Calculated properties

GeSb$_{2}$Se$_{4}$ (space group R3m, rhombohedral), two-dimensional crystal, 1 ML by HSE03 (remark: doubtful) => ionisation energy 5.76 eV
pyrite-type MgF$_{2}$, (0 0 1) facet, 4.9 Å thick film by r2SCAN => ionisation energy 8.73 eV
Al$_{2}$GeSiO$_{7}$ (space group Cm, monoclinic), (0 1 0) facet, 11.8 Å thick film by PBE => ionisation energy 7.02 eV
GeSiO$_{4}$ (space group Cmmm, orthorhombic), (1 0 0) facet, 6.1 Å thick film by PBE => ionisation energy 8.15 eV
CdHgZn$_{3}$S$_{5}$ (space group R3m, rhombohedral), (11$\bar{2}$0) facet, 7.8 Å thick film by r2SCAN => ionisation energy 6.21 eV
wulfenite (PbMoO$_{4}$), (0 0 1) facet, 9.2 Å thick film by r²SCAN+rVV10 => ionisation energy 7.09 eV
InGaPAs (space group R3m, rhombohedral), (11$\bar{2}$0) facet, 4.0 Å thick film by HSE06 => ionisation energy 5.76 eV
sphalerite (ZnS), (1 1 0) facet, 9.6 Å thick film by revPBE+D3 => ionisation energy 5.99 eV; vs expt.: ionisation energy 7.5 eV ((110) face, photoemission)
SnSi3 (space group P2/m), (100) surface, 5.7 Å film, hydrogen-capped by PBEsol => ionisation energy 4.86 eV
YPO4, (100) film, about 10 Å thick, with Se for the outermost O by PBE0@PBE => ionisation energy 5.55 eV
GaSb, slab cut parallel to the (110) plane, thickness ≈ 9 Å, As substituted for the outermost Sb by RPBE+D3 => ionisation energy 4.65 eV
β-Si$_{3}$N$_{4}$ (space group P6$_{3}$/m, hexagonal), (0001) facet, 5.8 Å thick film by PBE+D3(BJ) => ionisation energy 6.18 eV
KNa$_{2}$SbS$_{4}$ (space group I$\bar{4}$2m, tetragonal), (0 0 1) facet, 3.9 Å thick film by PBE => ionisation energy 5.96 eV
HfO$_{2}$, slab cut parallel to the (001) plane, thickness ≈ 10 Å, S substituted for the outermost O by r2SCAN => ionisation energy 7.29 eV
NaC (space group I4$_{1}$/acd, tetragonal), (1 1 0) facet, 11.8 Å thick film by r2SCAN => ionisation energy 5.15 eV
Mn$_{2}$NiPtCl$_{8}$, two-dimensional crystal by revPBE (remark: not the ground state) => ionisation energy 6.07 eV
InGaNAs (space group R3m, rhombohedral), (11$\bar{2}$0) facet, 3.7 Å thick film by PBE => ionisation energy 5.19 eV
Al$_{2}$PAs (space group R3m, rhombohedral), (11$\bar{2}$0) facet, 5.9 Å thick film by LDA => ionisation energy 5.61 eV
wurtzite GaP (space group P63mc), (11-20) surface, 11.5 Å film by RPBE+D3 => ionisation energy 5.35 eV; vs expt.: GaP (F-43m): ionisation energy 6.01 eV
HgZnSSe (space group R3m, rhombohedral), (11$\bar{2}$0) facet, 12.2 Å thick film by r2SCAN => ionisation energy 5.89 eV
HfZr2Se6 (space group R-3), sheet, 2 layers by LDA => ionisation energy 5.69 eV
BiSbSeTe$_{2}$ (space group C2/m, monoclinic), two-dimensional crystal, 2-layer by PBE+D3(BJ) => ionisation energy 4.89 eV
Cs$_{2}$BrI (space group P4/mmm, tetragonal), (1 1 0) facet, 15.5 Å thick film by PBEsol => ionisation energy 5.13 eV
Ga2Al3As4Sb (space group R3m), (11-20) surface, 6.1 Å film by r2SCAN => ionisation energy 5.32 eV